compound & space group & system & theory & remark & result & experimental value \\
\hline
HfPtSe4 & P2/m & +0.5% biaxial strain in the (100) plane & mBJ & - & calculated direct band gap 1.038 eV & - \\
orthorhombic niobium molybdenum titanium silicide NbMoTi2Si4 & Pmm2 & - & PET-MAD-S 1.6 (machine-learned potential) & doubtful: it relaxed to a cell whose proportions differ from the given one's by over 8% & lowest optical phonon frequency at Γ (imaginary shown as negative) 134.4 cm⁻¹ & - \\
rock-salt VC & Fm-3m & -1.6% biaxial strain in the (001) plane & GFN1-xTB (tight binding) & - & energy difference ΔE with respect to the unstrained lattice 6.000 meV per atom; average in-plane stress (tensile positive) -7.790 GPa & - \\
BaCd2CSe & P3m1 & +2% biaxial strain in the (0001) plane & PBE0 & - & calculated bandgap 1.17 eV & - \\
HfZr2SiO8 & R-3m & - & GGA-PBEsol & - & atomic volume 10.1 Å³ per atom & - \\
monoclinic ordered Sn0.5Ge0.5Si2N4 & Pm & - & GGA-PBE & - & heat of formation -0.58 eV atom⁻¹ & - \\
cubic tantalum germanide TaGe & F-43m & - & optB88-vdW & - & density of states within about 0.2 eV of the Fermi energy 0.823 states/eV per atom; average band velocity magnitude at E_F 3.797 10⁵ m/s & - \\
iridium(IV) oxide & - & nanosheet & LDA & - & density of states within about 0.2 eV of the Fermi energy 0.836 states/eV per atom & - \\
half-Heusler AuMgSn & - & - & GGA-PBE & - & atomic volume 23.0 Å³ per atom & volume 21.95 Å³/atom (diffraction) \\
magnesite (magnesium carbonate) & - & - & GGA-PBEsol & - & crystal density 3.006 g cm⁻³; average nearest-neighbor distance 1.451 Å; lattice constant a 4.648 Å; cell parameter along the c axis 14.93 Å; average of the 6 shortest interatomic distances from the C site 2.123 Å & density 3.037 g/cm³ (298 K), a = 4.634, c = 15.019 Å \\
plumbous oxide & - & nanosheet, +1% uniaxial strain along a shortest lattice vector & GGA-PBEsol & - & energy difference ΔE with respect to the unstrained lattice -0.032 meV per atom; σ_2D (uniaxial, tensile positive) -0.020 N/m & - \\
NiAl2 & P-3m1 & +1.5% biaxial strain in the (0001) plane, other dimensions held & GGA-PBEsol & doubtful & average band velocity magnitude at E_F 5.756 10⁵ m/s & - \\
S2SiTa2 & - & nanosheet & PET-OMAD-S (machine-learned potential) & - & average in-plane Young's modulus of the sheet 50.83 N/m & - \\
monoclinic cuprous aluminum chloride & P2/m & - & LDA & doubtful: it includes the strain energy of another functional's geometry & heat of formation -1.29 eV atom⁻¹ & - \\
tetragonal strontium indium tantalum oxide Sr2InTaO6 & I4/m & - & rev-vdW-DF2 & - & calculated bandgap 4.25 eV & Sr2InTaO6 (P21/c): band gap 3.84 eV (powder, diffuse reflectance) \\
monoclinic barium strontium vanadium oxide BaSr2V6O15 & C2 & - & PBE+U & - & lattice constant a 16.55 Å; lattice constant b 3.918 Å; cell parameter along the c axis 9.540 Å; lattice angle β of the conventional cell 102.1 deg & - \\
trigonal C3Ge3Pb2Si4 & P3m1 & - & LDA & - & calculated bandgap 0.00 eV & - \\
cubic trisilicon tetranitride & - & - & PBE+D4 & doubtful & orientationally averaged effective hole mass (harmonic average) 0.774 m₀ & - \\
hexagonal ordered W0.25Mo0.75S2 & P-6m2 & +1% biaxial strain in the (0001) plane & PET-OMat-S+D3(BJ) (machine-learned potential) & - & atomic volume 17.8 Å³ per atom & - \\
WVO4 & P21/c & +1.6% biaxial strain in the (010) plane, other dimensions held & GGA-PBE & - & density of states within about 0.4 eV of the Fermi energy 0.537 states/eV per atom; spin polarisation in the vicinity of the Fermi level 36.51 %; largest local magnetic moment (spin contribution) 1.947 μ_B; energy difference ΔE with respect to the unstrained lattice 6.287 meV per atom; average in-plane stress (tensile positive) 6.090 GPa & - \\
rhombohedral PS3Ti & R-3 & - & r²SCAN & doubtful: it includes the strain energy of another functional's geometry & heat of formation -0.83 eV atom⁻¹ & - \\
PbSi2N4 & P21/m & - & HSE06@PBE & - & calculated direct band gap 2.280 eV & - \\
orthorhombic lutetium gallium germanide LuGaGe & Imma & - & MACE-MPA-0 (machine-learned potential) & - & compression modulus 64 GPa & - \\
hexagonal tungsten niobium sulfide W3NbS8 & P-6m2 & - & GGA-PBE & - & density of states within about 0.4 eV of the Fermi energy 0.186 states/eV per atom & - \\